DFT results

According to GFN1-xTB (tight binding), Hg1 Pb3 Te4 in R-3m (remark: without LO-TO splitting) has a maximum zone-center phonon frequency (no LO-TO splitting) of 174 cm-1.
At the HSE06@PBE level, Mg5 O6 Zn1 in P-6m2 shows a theoretical Eg^dir of 4.583 eV.
At the PBE level, O4 Si1 Sn1 in C2 shows an electron effective mass m* of 0.65 m_e.
At the PBE level, In1 O3 Sc1 in R3c shows a density of 5.464 g/cm^3, an average nearest-neighbor distance of 2.095 Å, a unit-cell parameter a of 5.467 Å, a c of 14.64 Å and a mean distance between the scandium site and the 6 closest atoms of 2.152 Å.
According to PBEsol, As1 Be1 Na1 in P6_3/mmc (initialized in the P63/mmc phase) has a theoretical bandgap of 1.26 eV.
At the PBE level, C1 Mo1 Si1 W1 in Pmm2 (biaxially strained by +0.5% in the (100) plane) shows a V/N of 13.1 Å³ per atom.
According to CHGNet 0.3.0 (machine-learned potential), Cu2 Ir1 in P-3m1 (biaxially strained by -4.5% in the (0001) plane) has an energy difference ΔE with respect to the unstrained lattice of 82.63 meV per atom and a half-trace of the in-plane stress tensor (compression negative) of -25.49 GPa.
According to rSCAN, Sr2RuNbO6 in I4/m has a theoretical bandgap of 0.00 eV.
At the PBE level, SrSnTi2S6 in P4/mmm shows a V/N of 21.6 Å³ per atom.
At the rev-vdW-DF2 level, As2 Ge2 Te5 in P-3m1 (biaxially strained by -1% in the (0001) plane) shows a V/N of 27.4 Å³ per atom.
At the r2SCAN level, Nb1 Se4 W1 in C2/m (+2% biaxial (100) strain at constant perpendicular cell length) (remark: doubtful) shows an electronic density of states near the Fermi level (within about 0.4 eV) of 0.430 states/eV per atom.
According to MACE-MPA-0 (machine-learned potential), O1 Zr3 in P6_322 (-1.5% uniaxial strain parallel to [11-20]) has a V/N of 18.2 Å³ per atom. In experiments on unstrained O1 Zr3 (R-3c), the volume is 17.83 Å³/atom (diffraction).
At the PBEsol level, CuPt-ordered InGaAs2 in R3m (+2% biaxial strain in the (0001) plane) shows a lowest optical-branch frequency at the BZ center (negative for an imaginary mode) of 47.85 cm-1.
According to PET-OMAD-S (machine-learned potential), As2 In4 N1 P1 in Pm (-1.2% uniaxial strain parallel to [010]) has a V/N of 23.7 Å³ per atom.
According to PBE+U, Ba1 Nb2 Ni2 O9 in Cmc2_1 has a ΔHf of -2.26 eV atom⁻¹.
According to LDA, Co6 Ga2 Mn3 Sn1 in P-3m1 (constrained to the Mn3Co6Ga2Ge lattice) has a net magnetization of 1.09 μB per atom.